Q: What does DFT (PBEsol) give for a neutral Si vacancy in SnSi4C5 (I-4) (30-atom cell)?
A: The average displacement of first-nearest-neighbor atoms away from the defect site is 0.213 Å and the maximum atomic displacement in the host lattice is 0.233 Å.

Q: What does DFT (PBEsol) give for MoPt₂(001) (No. 71) (16.5 Å film)?
A: The work function φ is 5.52 eV.

Task: estimate the PBE+D3 result for the (110) surface of ZnTe (F-43m) (8.7 Å film).
Answer: ionization potential 5.19 eV
As measured, the (110) surface of ZnTe (F-43m) has an ionisation energy of 5.76 eV ((110) face).

Q: What does SevenNet-l3i5 (machine-learned potential) give for baddeleyite-type NOTa?
A: The formation energy from the elements is -1.94 eV per atom.